First-principles data

* a-HfO2 (6.7 OH/nm²), WCl5 adsorbed, 1.19 nm² supercell, gas pressure 10 Pa: transition-state theory on r2SCAN+rVV10 (remark: not checked against measurements; includes a rearrangement of the surface; one patch of a glass that a learned potential made) log10 of the fractional coverage of physisorbed or chemisorbed intact molecules in equilibrium with the gas at 250 °C, not counting reactions 0.0
* gaseous FeO2, name: iron dioxide: ωB97M-V//ωB97X-D3(BJ) (remark: not checked against measurements; a ground state's spin is unsure; spin-contaminated) vertical detachment energy of the anion 3.23 eV
* LaIr3B2 in P6/mmm: r2SCAN meta-GGA a-axis lattice constant 5.565 Å, c-axis lattice parameter 3.106 Å [expt.: a = 5.546, c = 3.115 Å (300 K, powder XRD)]
* the gas-phase dissociative ionization e⁻ + Rh(O)H → RhH + O⁺ + 2 e⁻: PBE0-D3(BJ)//ωB97X-D3(BJ) (remark: not checked against measurements) thermodynamic energy threshold E_thr at 0 K 17.44 eV
* the reaction SiBr3N(CH3)2* → N(CH3)2* + SiBr3* on Si-terminated TaSi2(10-12): RPBE//rev-vdW-DF2 ETS − E(gas-phase reactant) 1.71 eV
* HfCl4 on AlN(10-10) with every surface Al bonded to one F and every surface N bonded to one H, associative (non-dissociative) adsorption at 1.08 nm⁻²: RPBE-D3//r2SCAN+rVV10 (remark: not checked against measurements) Ead (negative values indicate attraction to the surface) -0.95 eV
* dissociative ionization of gaseous V(O)H3 by electron impact to give rearranged VH3⁺, neutral O and 2 outgoing electrons: CCSD(T)//ωB97X-D3(BJ) (remark: not checked against measurements; a large triples correction) thermodynamic energy threshold E_thr at 0 K 13.56 eV
* a-Si3N4 slab terminated by NH2 (4.3 nm⁻²) and NH (4.3 nm⁻²), reaction NH2* + Si(nBu)(OH)3 → C4H11O3Si* + NH3 (Si(nBu)(OH)3 = butyltrihydroxysilane), surface cell area 1.16 nm²: HSE06-D3(BJ)//r2SCAN+rVV10 (remark: not checked against measurements; its edge-sharing tetrahedra may be unusually reactive; one patch of a glass that a learned potential made; the slab has a lower form) final-state energy with products adsorbed, relative to reactants at infinite separation -1.80 eV, ΔE_rxn (separated reactants → separated products) -1.41 eV, desorption energy of the gaseous by-product 0.40 eV
* solid Ga(C2H6Se)Cl3 (C2H6Se has SMILES C[Se]C), molecular crystal, space group Pbcm, 4 formula units per primitive cell: rev-vdW-DF2 mean distance between bonded gallium and chlorine atoms 2.192 Å, mean distance between bonded gallium and selenium atoms 2.497 Å, nearest Cl–H distance between neighboring molecules 2.76 Å, nearest Cl–C distance between neighboring molecules 3.48 Å, nearest Cl–Cl distance between neighbouring molecules 3.54 Å, nearest Ga–Cl distance between neighboring molecules 4.01 Å
* model SiOCH: methylated a-SiO2, 2.8 Si-CH3 nm⁻², 1.4 OH nm⁻², inhibitor layer of phenol (bound by phenol → C6H5O* + H*, opening a bond of the surface), A = 1.45 nm², θ = 0.7 molecules nm⁻²: r2SCAN+rVV10 (remark: one patch of a glass that a learned potential made; the slab may have a lower form; this layer may not form) surface coverage θ from the molecules' van der Waals radii 0.18, maximum pinhole diameter 9.3 Å, mean top-atom height of the adsorbed molecules above the surface 3.1 Å
* Si(100)-(2×1) surface with every surface dimer terminated by one Cl per atom, etch step (*Ge)(*Si)SiCl2 + Cl(g) → (*Si)SiCl3 + *Ge• (Cl• breaking the Si-Ge back bond, from the Si side; once the site has reacted with 1 Cl2; Ge in place of one of the site's Si neighbours), 1.18 nm² supercell: rev-vdW-DF2//r2SCAN+rVV10 (remark: not checked against measurements; includes the strain of a crowded layer; without the halogen atom's spin-orbit coupling) pre-reaction adsorption energy, negative for a bound state -0.56 eV, reaction energy ΔEr from the isolated reactants to the product -2.49 eV
* hexagonal lanthana in P-3m1, no. 164, substitutional Ru impurity at the La site (Ru_La), chemical potentials referenced to the elemental phases: r2SCAN with HSE06 band edges (remark: not checked against measurements) defect formation energy at mid-gap 7.93 eV, equilibrium charge state for a mid-gap Fermi level 0.00 e